Calculated properties

Nb2CN (Pmm2, #25), ε_biax = +2% in the (100) plane, all other strains zero; SevenNet-l3i5 (machine-learned potential) (remark: without LO-TO splitting); highest optical phonon frequency at Γ 550 1/cm
PtAg3 (Pm-3m); SevenNet-0 (machine-learned potential) (remark: without LO-TO splitting); highest optical phonon frequency at Γ 168 1/cm
NbTeF2 (P4/mmm, #123), ε_biax = +3.6% in the (001) plane, all other strains zero; DFT (PBEsol); mean density of states in a window of roughly ±0.2 eV centred on EF 0.646 states/eV per atom; mean Fermi velocity ⟨vF⟩ 4.178 10⁵ m/s; elastic strain energy 36.78 meV/atom; average in-plane stress (σxx + σyy)/2 (tensile > 0) 6.944 GPa
L10 FePt (P4/mmm); r2SCAN meta-GGA (remark: doubtful: it includes the strain energy of another functional's geometry); formation energy -0.33 eV/atom [observed: formation enthalpy = -45.9 kJ/mol (give or take 0.02)]
TiPt2Se6 (P-3m1, #164), biaxial ε∥ = +1.2%, (0001) plane; PBE+D3(BJ); a-axis lattice constant 3.731 angstrom; c-axis length 15.46 angstrom; density ρ 8.121 g/cm3; mean nearest-neighbor separation 2.543 angstrom; min. Ti–1NN distance 2.600 angstrom; maximum first-shell bond length around titanium 2.600 angstrom
In2SeS (R3m, #160); optB88-vdW; lowest optical phonon frequency at Γ (imaginary shown as negative) 42.47 1/cm
Cs2AgCuO2 (C2/m, #12); DFT (PBE); theoretical band-gap energy 1.28 eV
Na2InSn (P63/mmc, #194); r2SCAN meta-GGA (remark: doubtful: it includes the strain energy of another functional's geometry); formation energy -0.19 eV/atom